Simulation summary

r2SCAN+rVV10, from the Fermi surface run on TiTaSe (space group P4/nmm) finished: average plasma frequency ωp = 3.68 eV
Boltzmann equation in r2SCAN+rVV10, with Cs's mass set to 300 run on Cs2MnTe2 (space group Ibam), temperature: 300, mass of: Cs, mass: 300.0 (remark: without scattering by spins) finished: b-direction κph at 300 K from the Peierls–Boltzmann equation at the r²SCAN level, with one element assigned a different atomic mass = 0.28 W/(m·K), c-axis lattice thermal conductivity at 300 K from the Boltzmann transport equation in r2SCAN with the atomic mass of one element altered = 0.96 W/(m·K)
r2SCAN+rVV10 run on NiZnSn (space group F-43m) finished: total magnetic moment per atom = 0.00 Bohr magnetons per atom
r2SCAN run on Cd2ZnO3 (space group Imm2) finished: cell volume per atom = 14.6 Å³/atom
r2SCAN run on Sc2CoCuSn2 (space group P3m1) finished: cell volume per atom = 18.9 Å³/atom
r2SCAN+U, with independent particles run on Au2V2O7 (space group C2/c), gap: own, wavelength: 365, period: 100, width: 30, height: 150 finished: film refractive index at 365 nm = 2.60, 365 nm k value of the film = 0.62
HSE06 run on calcium-ferrite-type CaGa2O4 finished: calculated band gap = 5.16 eV
r2SCAN run on Cs2TeS2 (space group Cmc21) finished: high-frequency dielectric constant = 4.72
r2SCAN run on ScNi3Zn9 (space group C2/m) finished: ρph(300 K) along the best-conducting direction (r2SCAN, SOC-corrected where applicable) = 16.59 μΩ cm
r2SCAN with spin-orbit coupling run on PbSn3Se4 (space group Pm) finished: r²SCAN spin-splitting energy ΔE at the VBM = 42 meV, spin splitting at the bottom of the conduction band with the r2SCAN meta-GGA = 212 meV, valley splitting Δv of the valence band edge at the r²SCAN level = 0.000 meV
r2SCAN, for the best-conducting or the mean polarisation run on Zr4CuAl (space group P-6m2) (remark: above a zero of ε1 at 0.43 eV that is too damped to count) finished: lowest plasmon excitation energy (polarization-averaged or polarized along the best-conducting direction) = 14.99 eV
r2SCAN run on sodium zinc orthosilicate (space group Pc) finished: cell volume per atom = 12.5 Å³/atom; vs experimental value: volume = 12.51 Å³/atom (diffraction)